Crystal  Symmetry  Case  Theory  Remark  net magnetic moment μ [μB/atom]  experiment
MnFeCo6  P4/mmm, #123  biaxially strained by -1.2% in the (100) plane  PBEsol  doubtful  0.7  -
NiVAs2  Pmn2_1, #31  -  r2SCAN  -  0.3  -
NiPt  R-3m  -  LDA  -  0.4  NiPt (disordered, Fm-3m): saturation moment per atom = 0.25 μB (disordered, vibrating sample magnetometer)
K4V2O7  C2/m, #12  -  r2SCAN  -  0.0  -
Ba3RuFeO6  R-3c, #167  -  r2SCAN  -  0.5  -
LiPd2CrO4  Pmmn, #59  -  PBE+U  -  0.4  -
TiV2NbO8  Pmmm  -  SCAN  -  0.2  -
wolframite-type FeWO4  -  -0.8% [001] uniaxial strain  PBE  -  0.7  -
Pt2Co3Ge2Si3  P3m1, #156  -  PBEsol  -  0.2  -
Fe2Pd4GeSi  P4/mmm, #123  -  PBEsol  not the ground state  0.7  -
InCrBr3  P2_1/c, #14  biaxially strained by -1.5% in the (001) plane  rev-vdW-DF2  -  0.8  -
Co3Pt2Ni3  P-4m2  -0.8% biaxial strain in the (001) plane  LDA  -  0.9  -
V2AlGaO6  R3  -  LDA  -  0.2  -
Y2Mn2O7  Fd-3m, #227  ↑↓↑↓ spin stacking of (001) planes  HSE06  -  0.0  Y2Mn2O7 (Fd-3m): saturation moment per atom = 0.4818 μB (powder, 5 K, magnetization versus field)
LaCo5  Cccm  -  PBEsol  -  1.1  LaCo5 (CaCu5 type, P6/mmm): saturation moment per atom = 1.18 μB (4.2 K)
Ni2PBr  P3m1, #156  constrained to the Ni2PCl lattice  revTPSS  -  0.2  -
TiV3O8  P2/m, #10  under 5 GPa  vdW-DF-C09  -  0.2  -
nickeline (NiAs)  P63/mmc  on the lattice of MnAs  WC  -  0.0  -
SrCo2As2  I4/mmm, #139  +2.25% [001]/[110] shear strain  PBE  -  0.2  -
EuTe  Fm-3m  -  WC  -  3.5  -
Co4Al3Si  R3, #146  biaxially strained by +1.6% in the (0001) plane  LDA  -  0.2  -
BiCrO3  P4mm, #99  under 6 GPa  PBE  -  0.6  BiCrO3 (C2/c) at ambient pressure: saturation moment per atom = 0.01 μB (in a saturating field, approximate weak net moment of antiferromagnet, below 120 K)
CuSeO4  Cmcm, #63  -  PBEsol+D3  -  0.2  -
Fe3CoNi8  P2/m  +2.25% uniaxial strain along [001]  PBEsol  -  1.3  -